{"compound": "tetragonal ADA (ADA)", "method": "optB86b-vdW", "volume [Å³ per atom]": 9.4, "observed": "volume = 9.53 Å³/atom (diffraction)"}
{"compound": "C15 NdPt2", "method": "optB88-vdW", "volume [Å³ per atom]": 19.8, "observed": "volume = 18.98 Å³/atom (diffraction)"}
{"compound": "defect chalcopyrite cadmium thiogallate", "space_group": "I-4", "method": "RPBE", "volume [Å³ per atom]": 24.8, "observed": "volume = 22.37 Å³/atom (diffraction)"}
{"compound": "hausmannite (trimanganese tetraoxide)", "method": "DFT (r2SCAN)", "volume [Å³ per atom]": 11.2, "observed": "volume = 11.16 Å³/atom (diffraction)"}
{"compound": "inverse spinel magnesium indium sulfide", "space_group": "Imma", "method": "optB86b-vdW", "volume [Å³ per atom]": 22.3, "observed": "MgIn2S4 (Fd-3m): volume = 21.80 Å³/atom (diffraction)"}
{"compound": "beta-iron(II) sulfate", "method": "r²SCAN+D4", "volume [Å³ per atom]": 11.7, "observed": "volume = 11.81 Å³/atom (293 K, diffraction)"}
{"compound": "MnBr2", "space_group": "P-3m1", "method": "rev-vdW-DF2", "volume [Å³ per atom]": 26.3}
{"compound": "rock-salt thorium mononitride", "space_group": "Fm-3m", "method": "RPBE", "volume [Å³ per atom]": 17.6, "observed": "volume = 17.07 Å³/atom (diffraction)"}
{"compound": "tetragonal ErAu2", "space_group": "I4/mmm", "method": "HSE06+D3", "volume [Å³ per atom]": 19.2, "observed": "volume = 19.94 Å³/atom (diffraction)"}
{"compound": "MAX-phase Ti2GaN", "method": "PBE+D3", "volume [Å³ per atom]": 12.6}
{"compound": "D023 HfAl3", "space_group": "I4/mmm", "method": "DFT (r2SCAN)", "volume [Å³ per atom]": 16.9}
{"compound": "D022 VPt3", "space_group": "I4/mmm", "method": "MACE-MPA-0 (a learned potential that was trained on PBE), at its own relaxed structure and not DFT's", "volume [Å³ per atom]": 15.0, "observed": "volume = 14.58 Å³/atom (diffraction)"}
{"compound": "KAg11V4O16", "space_group": "Pbca", "method": "hybrid DFT (HSE06)", "volume [Å³ per atom]": 15.1}
{"compound": "α-dysprosium(III) sulfide", "method": "DFT (PBE)", "volume [Å³ per atom]": 21.6, "observed": "volume = 21.40 Å³/atom (diffraction)"}
{"compound": "cubic lithium fluoride", "space_group": "Fm-3m", "method": "LAK", "volume [Å³ per atom]": 8.0, "observed": "volume = 8.17 Å³/atom (diffraction)"}
{"compound": "CsCl-type cesium auride", "method": "revPBE+D3", "volume [Å³ per atom]": 39.3, "observed": "volume = 38.71 Å³/atom (diffraction)"}